Formula	Symmetry	Case	Theory	Cell volume per atom [Å3/atom]	expt.
rhombohedral RbCeS2	R-3m, no. 166	uniaxial strain ε = -1.2% along [1-100]	DFT-PBEsol	28.3	unstrained RbCeS2 (R-3m): volume = 29.77 Å³/atom (293 K, diffraction)